Formula & Symmetry & System & Functional & Remark & Computed band-gap energy [eV] & experimental value \\
\hline
Ta$_2$HfSiC$_4$ & P3m1 & lattice fixed to that of Ta$_2$TiSiC$_4$ & HSE06 hybrid DFT & - & 0.00 & - \\
Au2HgSiS3Se & Cm & on the lattice of Ag2HgSiS3Se & M11 & doubtful & 5.44 & - \\
Mn$_2$Ni$_3$Au$_3$ & Pmmm & - & HISS & doubtful: it relaxed to a cell whose proportions differ from the given one's by over 8% & 0.00 & - \\
Ni$_2$CoPb & F$\bar{4}$3m & - & DFT (PBEsol) & - & 0.00 & - \\
CaSnCl$_6$ & P312 & - & PBEsol+U+SOC & - & 2.51 & - \\
Ba2UMnS6 & Fm-3m & - & HSE06 hybrid DFT & - & 1.32 & - \\
magnesium orthostannate & C2/m & - & HSE06 hybrid DFT & - & 4.22 & - \\
bismuth sodium titanate & P4mm & - & PBE0 & - & 4.48 & Bi0.5Na0.5TiO3 (rhombohedral perovskite, R3c): band gap 3.3 eV \\